First-principles data

Compound & Symmetry & Case & Method & Remark & Result & experiment \\
\hline
ReTiSSe3 & P3m1 & - & LDA (VWN) & - & average DOS within approximately ±0.2 eV of the Fermi level 0.824 states/eV per atom; largest single-site spin moment (m_max) 0.000 μB & - \\
h-BN & P6_3/mmc & initialized in the P63/mmc phase & GW (G₀W₀@PBE) & - & theoretical E_gap 5.63 eV & band gap 6.4 eV (hexagonal, approximate) \\
VAl3O4Cl4 & Fmm2 & - & rVV10 & doubtful & m_h* (harmonic average over directions) 4.702 m₀ & - \\
Al6Cu & C2/m & - & MACE-MPA-0 (machine-learned potential) & - & formation energy -0.03 eV/atom & - \\
NbCr2 & I41/amd & - & MS-PBEl & - & volume 13.6 Å³ per atom & NbCr2 (Fd-3m): volume 14.13 Å³/atom (diffraction) \\
Pt3CoCa2 & R-3m & - & DFT-HSE06 & not the ground state & lowest Γ-point phonon frequency excluding acoustic modes (imaginary reported as negative) 65.06 cm-1 & - \\
AuZnBa2 & P3m1 & - & DFT-PBEsol & without LO-TO splitting & highest phonon wavenumber at q = 0 (without LO–TO splitting) 127 cm-1 & - \\
SnGeSeTe & R3m & - & DFT-PBEsol & - & B_0 44 GPa & - \\